First-principles data

Task: estimate the DFT (r2SCAN) result for strontium metatantalate (010) (Pbcn).
Answer: specific surface energy 0.96 J m-2

Task: estimate the r2SCAN+rVV10 result for Cd5(SH)S4Cl (010) (Pmn2_1).
Answer: semilocal IP 6.54 eV and electron affinity χ from a semilocal functional 4.88 eV

Q: What does DD-r2SCANH with spin-orbit coupling give for Cu2HfI6 (P-1)?
A: The calculated E_gap is 2.46 eV.

Q: What does r2SCAN+rVV10 give for Rb2NaLiCa4I12 (C2/m)?
A: The formation energy is -1.72 eV atom⁻¹.

Q: What does DFT (r2SCAN) give for SrPbIn2Ge8N14 (P1)?
A: The density is 6.48 g cm⁻³, the signed distance to the hull of all other phases (positive above) is 37 meV per atom and the cohesive energy (E_coh) is 4.32 eV atom⁻¹.

Q: What does DFT (r2SCAN) give for Bi2Ti4O11 (C2/m)?
A: The cell volume per atom is 12.2 Å^3/atom.
Experimentally, it has a volume of 12.24 Å³/atom (diffraction).

Q: What does DFT (r2SCAN) give for ferrous telluride (Cmme)?
A: The total magnetic moment per atom is 0.00 μB/atom.

Task: estimate the hybrid DFT (HSE06) result for Tl2CaTe2 (P-3m1).
Answer: calculated smallest direct gap 1.81 eV and calculated band gap with SOC 0.58 eV

Task: estimate the G₀W₀@r2SCAN, before the exciton result for pentalithium aluminate (Pmmn).
Answer: calculated G0W0 band gap without excitonic effects 8.40 eV

Task: estimate the G₀W₀@r2SCAN result for tin(II) sulfate (Pnma).
Answer: lowest direct QP gap from one-shot GW starting from r2SCAN 6.89 eV and energy difference between the lowest direct and fundamental quasiparticle gaps (G₀W₀, r²SCAN starting point) 0.02 eV

Task: estimate the DFT (r2SCAN) result for the (11-23) surface of Zr2Fe3Ni (R-3m).
Answer: specific surface energy 2.30 J m-2

Task: estimate the DFT (r2SCAN) result for Zr4C3N (01-18) (R-3m).
Answer: H2O adsorption energy ΔE_ads in the molecular state from r2SCAN -0.75 eV

Task: estimate the DFT-PBEsol result for MgAuIn (F-43m).
Answer: density 8.41 g cm⁻³, signed distance to the hull of all other phases (positive above) -8 meV per atom and DOS(E_F) 0.39 per eV per atom

Task: estimate the DFT (r2SCAN) result for KTl3MnV2TeO12 (P1).
Answer: bulk elastic modulus 45 GPa

Q: What does r2SCAN+rVV10 give for Zr3Te2 (I4/mmm)?
A: The cell volume per atom is 25.6 Å^3/atom.

Q: What does DFT (r2SCAN) give for AgPtO3 (C2/m)?
A: The calculated E_gap is 0.00 eV.